Computed values

Q: What does PET-OMAD-S (machine-learned potential) give for Mg3B5C (space group No. 38) (-1.2% equibiaxial strain in (010))?
A: The cell volume per atom is 8.9 Å³ per atom.

Task: estimate the MACE-MPA-0 (machine-learned potential) result for intermetallic Ru4PtCu4Al3 (space group No. 8) (+1% equibiaxial strain in (001)).
Answer: strain energy per atom 1.960 meV per atom and mean biaxial stress (tension positive) 1.962 GPa

Task: estimate the DFT-r2SCAN result for lithium magnesium lead germanide (Li2MgPbGe2) (space group No. 160) (remark: doubtful: it includes the strain energy of another functional's geometry).
Answer: enthalpy of formation -0.21 eV per atom

Task: estimate the rSCAN result for B2 CoFe (space group No. 221).
Answer: mean density of states in a window of roughly ±0.2 eV centred on E_F 0.379 states/eV per atom, avg. Fermi velocity v_F 5.548 10⁵ m/s, spin polarization near E_F -26.81 % and largest single-site spin moment (m_max) 3.041 μ_B
Measurements on it find an ordered moment of 2.9 μB (for Fe, ordered alloy, neutron diffraction and magnetometer).

Task: estimate the DFT-PBEsol result for an atomically thin sheet of NiFePBr (-0.8% in-plane uniaxial strain perpendicular to the shortest lattice vector).
Answer: mean density of states in a window of roughly ±0.2 eV centred on E_F 0.626 states/eV per atom, strain energy per atom 0.366 meV per atom and in-plane uniaxial stress (+ tensile, − compressive) -0.520 N/m

Task: estimate the LAK result for Ti3Hf2C2N3 (space group I4/mmm) (+2.4% biaxial strain in the (001) plane, other dimensions held).
Answer: mean density of states in a window of roughly ±0.2 eV centred on E_F 0.366 states/eV per atom, strain energy per atom 22.56 meV per atom and mean biaxial stress (tension positive) 13.38 GPa

Task: estimate the DFT-PBEsol result for ordered In0.5Al0.5P (space group No. 156).
Answer: C13 40.73 GPa, C33 153.1 GPa, C44 30.19 GPa, ν_H 0.290, empirically estimated Vickers hardness 5.582 GPa and longitudinal sound velocity v_l (polycrystalline) 5.803 km/s

Q: What does DFT-r2SCAN give for AgAl (space group R-3m) (started as R-3m) (remark: doubtful)?
A: The avg. Fermi velocity v_F is 9.087 10⁵ m/s.

Task: estimate the DFT-PBE result for intermetallic Au3In (space group No. 59).
Answer: computed band gap E_g 0.00 eV

Task: estimate the DFT-PBEsol result for indium gallium zinc oxide (InGaZnO4) (space group No. 160).
Answer: computed direct gap E_g,dir 1.214 eV
Experimentally, InGaZnO4 (R-3m) has a band gap of 3.5 eV (single crystal).

Task: estimate the DFT-PBE result for intermetallic IrCo2 (space group No. 156) (-2% equibiaxial strain in (0001)).
Answer: mean density of states in a window of roughly ±0.4 eV centred on E_F 1.136 states/eV per atom, largest single-site spin moment (m_max) 1.690 μ_B, strain energy per atom 18.20 meV per atom and mean biaxial stress (tension positive) -12.25 GPa

Task: estimate the DFT-PBE result for NaAlTe2 (space group I4/mcm) (-0.5% biaxial strain in the (001) plane).
Answer: harmonic mean of the directional hole effective masses 0.764 m_e, strain energy per atom 0.224 meV per atom and mean biaxial stress (tension positive) -0.241 GPa

Q: What does DFT-PBE give for ZrTiSiGe (space group Pm)?
A: The mean density of states in a window of roughly ±0.2 eV centred on E_F is 0.282 states/eV per atom.

Task: estimate the HSEsol result for magnesium zinc oxide (MgZn2O3) (space group No. 164).
Answer: computed band gap E_g 3.38 eV
Measurements on MgZn2O3 (alloy, P63mc) find a band gap of 3.99 eV (film, optical transmission).

Q: What does GFN1-xTB (tight binding) give for ordered GaP0.125As0.875 (space group No. 8) (shear strain of +1.8% between the [001] and [010] directions)?
A: The strain energy per atom is 0.760 meV per atom and the τ is 0.577 GPa.

Q: What does GFN1-xTB (tight binding) give for beta-Si3N4 (space group P63/m) (-1.6% biaxial strain in the (0001) plane)?
A: The cell volume per atom is 11.1 Å³ per atom.
In the lab, unstrained Si3N4 (P63/m) shows a volume of 10.40 Å³/atom (295 K, diffraction).

Task: estimate the revPBE result for aluminum molybdenum nitride (AlMoN2) (space group No. 164) (remark: without LO-TO splitting).
Answer: top zone-centre optical mode 693 cm^-1

Task: estimate the PBE+U result for potassium gadolinium vanadium oxide (K3GdV2O8) (space group No. 164).
Answer: enthalpy of formation -2.71 eV per atom

Q: What does DFT-PBEsol give for AuAg2Sb3 (space group Fmm2) (on the lattice of AuAg2In3) (remark: doubtful)?
A: The mean density of states in a window of roughly ±0.2 eV centred on E_F is 0.411 states/eV per atom.

Task: estimate the DFT-PBE result for YAlPAs (space group No. 25) (under 1 GPa).
Answer: lattice parameter a 4.096 angstrom, lattice parameter b 4.185 angstrom, unit-cell edge length c 6.220 angstrom, crystal density 3.454 g/cm^3, mean nearest-neighbour (NN) spacing 2.512 angstrom and mean distance d_avg of the 4 nearest atoms from the Y site 2.726 angstrom

Task: estimate the GFN1-xTB (tight binding) result for ordered Ga0.5Al0.5P (space group No. 156) (under 20 GPa).
Answer: cell volume per atom 18.3 Å³ per atom

Task: estimate the DFT-PBE result for praseodymium vanadium boride (Pr9V4B) (space group No. 194).
Answer: lattice parameter a 9.238 angstrom and unit-cell edge length c 10.23 angstrom

Task: estimate the PBE+D3 result for Sn2GeSi (space group P-4m2).
Answer: enthalpy of formation 0.12 eV per atom

Task: estimate the DFT (LDA) result for NbTi3Si2Ge2 (space group Pmmm) (-0.75% uniaxial strain along [001]).
Answer: cell volume per atom 14.8 Å³ per atom